Simulation summary

According to DFT-LDA, YSbO4 (P2/c, #13) has an average volume per atom of 12 Å³ per atom.
According to DFT (PBEsol), Ni4IrTe4 (Fm-3m) has an average volume per atom of 20 Å³ per atom.
According to r2SCAN meta-GGA, Ni4SiAs (Pmn21, #31) has an average volume per atom of 12 Å³ per atom.
At the optB86b-vdW level, SiH2F2 (Fmm2, #42) shows an average volume per atom of 13 Å³ per atom.
According to r2SCAN+U, the cadmium cobalt iron oxide Cd2CoFeO6 (P21/c, #14) has an average volume per atom of 11 Å³ per atom.
At the DFT (PBE) level, the lithium copper cadmium bromide LiCuCdBr4 (I-4, #82) shows an average volume per atom of 30 Å³ per atom.
According to r2SCAN+rVV10, the thallium silver hafnium selenide Tl2Ag2HfSe4 (C2/m, #12) has an average volume per atom of 24 Å³ per atom.
At the r2SCAN meta-GGA level, the Lu-Ni compound LuNi (I41/amd, #141) shows an average volume per atom of 18 Å³ per atom.
At the r2SCAN meta-GGA level, Pt3Ga3Sn4 (Im-3m) shows an average volume per atom of 20 Å³ per atom.
According to r2SCAN+U+rVV10, the copper titanium chloride Cu3TiCl6 (P31m, #157) has an average volume per atom of 21 Å³ per atom.
According to PBE0, BPO4 (Cc) has an average volume per atom of 11 Å³ per atom. Measurements on BPO4 (P3121) find a volume of 9.48 Å³/atom (diffraction).
At the r2SCAN meta-GGA level, MgAu3 (I4/mmm) shows an average volume per atom of 17 Å³ per atom. Experiment gives MgAu3 (Cmcm) a volume of 16.92 Å³/atom (diffraction).
According to r2SCAN meta-GGA, the cesium sodium cobalt hydride Cs3NaCoH6 (R-3m, #166) has an average volume per atom of 24 Å³ per atom.
According to r2SCAN meta-GGA, the Sm-Pd-Cd compound Sm2Pd2Cd (P4/mbm, #127) has an average volume per atom of 23 Å³ per atom.
According to DFT (PBEsol), the Ti-Ru-Al compound Ti2RuAl (Fm-3m, #225) has an average volume per atom of 15 Å³ per atom.
According to r2SCAN+rVV10, the rubidium gold bromide RbAu2Br7 (P1, #1) has an average volume per atom of 31 Å³ per atom.
At the r2SCAN meta-GGA level, the calcium iridium germanide Ca2Ir2Ge (C2/c, #15) shows an average volume per atom of 21 Å³ per atom.
According to DFT (PBE), Na2OsC2 (P-3m1) has an average volume per atom of 19 Å³ per atom.
According to DFT (PBE), Os (P63/mmc) has an average volume per atom of 14 Å³ per atom. In the lab, it shows a volume of 13.99 Å³/atom (diffraction).
At the r2SCAN+U level, the nickel manganese rhodium oxide NiMnRh2O6 (R3, #146) shows an average volume per atom of 10 Å³ per atom.
At the r2SCAN+U+rVV10 level, cobalt orthotitanate (P4122, #91) shows an average volume per atom of 11 Å³ per atom.
At the r2SCAN meta-GGA level, the magnesium ruthenium tin antimonide Mg2Ru5Sn2Sb (R-3m, #166) shows an average volume per atom of 16 Å³ per atom.
At the DFT (PBEsol) level, the Ti-V-Co compound Ti2VCo3 (P63/mmc, #194) shows an average volume per atom of 12 Å³ per atom.
At the r2SCAN meta-GGA level, KSb2F11 (P-1, #2) shows an average volume per atom of 15 Å³ per atom.